According to optB86b-vdW, Pd₂MnGa (Fm3̄m, No. 225) (at 5 GPa) has a volume of 14.0 Å³ per atom.
According to PET-MAD-S 1.6+D3(BJ) (machine-learned potential), ZnHg₂Te₃ (Cmc2₁, No. 36) has a volume of 32.3 Å³ per atom.
At the rev-vdW-DF2 level, N (P63/mmc) (remark: doubtful: two programs disagree under rev-vdW-DF2) shows a volume of 22.0 Å³ per atom.
According to GGA-PBEsol, Ca₆Fe₂O (Fm3̄m, No. 225) has a volume of 25.0 Å³ per atom.
Measurements on TaRu (P4/mmm) find a volume of 15.37 Å³/atom (diffraction). At the TPSS level, tetragonal TaRu shows a volume of 15.8 Å³ per atom.
At the r²SCAN level, Pb₃Sn₂SSe₄ (R3m, No. 160) shows a volume of 28.0 Å³ per atom.
According to GGA-PBEsol, Co₇Ni₂Cu (P3m1, No. 156) has a volume of 10.4 Å³ per atom.
According to PET-MAD-S 1.6 (machine-learned potential), stannite Cu₂ZnSiTe₄ (+3% uniaxial strain along [110]) has a volume of 27.0 Å³ per atom.
According to r²SCAN, NiCu₂Sn₄ (R3̄m, No. 166) (-3% biaxial strain in the (0001) plane) has a volume of 18.9 Å³ per atom.
At the r²SCAN level, Zr4N (Pm-3m) shows a volume of 19.0 Å³ per atom.
According to GGA-PBEsol, Ti₂VSi₂ (P4/mbm, No. 127) has a volume of 14.2 Å³ per atom.
At the GGA-PBEsol level, pyrochlore Y₂V₂O₇ (+0.75% biaxial strain in the (111) plane) shows a volume of 11.3 Å³ per atom.
At the BEEF-vdW level, Co₂LiSi (Fm3̄m, No. 225) shows a volume of 10.3 Å³ per atom.
At the PET-OMat-S (machine-learned potential) level, Cu₃Co₄Si (I4/mmm, No. 139) shows a volume of 11.1 Å³ per atom.
According to rVV10, Mg₃Sc₄Al (P4/mmm, No. 123) has a volume of 21.9 Å³ per atom.
At the GGA-PBEsol level, Al₃Te₂Se₂ (C2/m, No. 12) (+1.5% biaxial strain in the (100) plane) shows a volume of 23.4 Å³ per atom.
According to HSE, Cu₂CaGeS₂Se₂ (C2, No. 5) has a volume of 22.4 Å³ per atom.
According to r²SCAN, NiVO₄ (C2/m, No. 12) (+1.5% uniaxial strain along [010]) has a volume of 11.0 Å³ per atom.
Measurements on C4H6I2N2Zn (Cmcm) at ambient pressure find a volume of 17.37 Å³/atom (220 K, diffraction). According to HSE06+D3(BJ), C₄H₆I₂N₂Zn (Cmcm, No. 63) (at 4 GPa) has a volume of 13.4 Å³ per atom.
At the PET-OMat-S (machine-learned potential) level, CsNaMgPb (Ama2, No. 40) (-0.75% uniaxial strain along [001]) shows a volume of 42.0 Å³ per atom.
According to SevenNet-0+D3(BJ) (machine-learned potential), HfZr3Se12 (Cm) (-1.5% uniaxial strain along [010]) has a volume of 22.2 Å³ per atom.
According to GGA-PBEsol, SrIrRhO6 (P312) has a volume of 13.7 Å³ per atom.
At the MACE-MPA-0 (machine-learned potential) level, Sn₈Si₇C (R3m, No. 160) (at 2 GPa) shows a volume of 25.2 Å³ per atom.
When NaTaO3 (Pm-3m) is measured, the volume is 12.15 Å³/atom (diffraction). At the DFT-LDA level, cubic NaTaO₃ shows a volume of 11.9 Å³ per atom.